First-principles data

| crystal | measured | method | volume [Å³ per atom] |
|---|---|---|---|
| spinel Hf$_3$N$_4$ | Hf3N4 (I-43d): volume = 10.75 Å³/atom (diffraction) | optB88-vdW | 13.1 |